DFT results

| Crystal | Space group | Case | Method | Remark | Result | expt. |
|---|---|---|---|---|---|---|
| Cd3GaN | Pm-3m, cubic | - | PET-OMat-S (machine-learned potential) | without LO-TO splitting | highest optical phonon frequency at Γ 325 cm-1 | - |
| ZrVW | Imma | -0.5% biaxial strain in the (001) plane | rev-vdW-DF2 | - | calculated band gap 0.00 eV | - |
| spinel cadmium gallium oxide | - | - | LAK | doubtful: it includes the strain energy of another functional's geometry | formation energy per atom -1.98 eV/atom | formation enthalpy = -324.1 kcal/mol (298 K) |
| GdScO3 | Pnma | +3% uniaxial strain along [100] | DFT-PBE | - | directional harmonic mean hole mass ⟨1/mh*⟩⁻¹ 0.994 m_e; largest atomic spin magnetic moment 6.777 μ_B; elastic strain energy 7.764 meV per atom; axial stress under uniaxial loading (tensile positive) 6.683 GPa | - |
| InAlO3 | R3c, rhombohedral | at the lattice parameters of ScAlO3 | LAK | - | calculated minimum direct band gap 3.394 eV | - |
| CaTiMn4Si4 | C2/m | - | DFT-PBEsol | - | mass density 4.916 g/cm³; mean distance to the closest neighbouring atom 2.399 Å; unit cell dimension a 10.82 Å; b lattice parameter 3.895 Å; c-axis length 7.104 Å; lattice parameter β (conventional cell) 108.5 degrees | - |
| Ga3PAs2 | I-4m2, tetragonal | - | GW (G0W0 from PBEsol) | - | calculated band gap 1.33 eV | - |
| magnesium ditantalate (MgTa2O6) | P42/mnm, tetragonal | P = 12 GPa | HSE06@PBE | - | calculated minimum direct band gap 5.031 eV | MgTa2O6 (P42/mnm) at ambient pressure: band gap = 4.28 eV (absorption edge in optical transmission) |
| niobia (Nb2O5) | Cmmm, orthorhombic | uniaxially strained by -2.4% along [100] | DFT-r2SCAN | doubtful: it includes the strain energy of another functional's geometry | elastic strain energy 3.345 meV per atom | - |
| Nb4Pt3P8 | P-4m2, tetragonal | - | PET-OMat-S (machine-learned potential) | - | formation energy per atom -0.47 eV/atom | - |
| SbAlSeTe2 | - | 2D sheet | DFT-PBE | doubtful | ionization energy 4.58 eV | - |
| K2TaNbO6 | Fm-3m | -1.6% biaxial strain in the (001) plane | PET-OMat-S (machine-learned potential) | - | cell volume per atom 12.9 Å3/atom | - |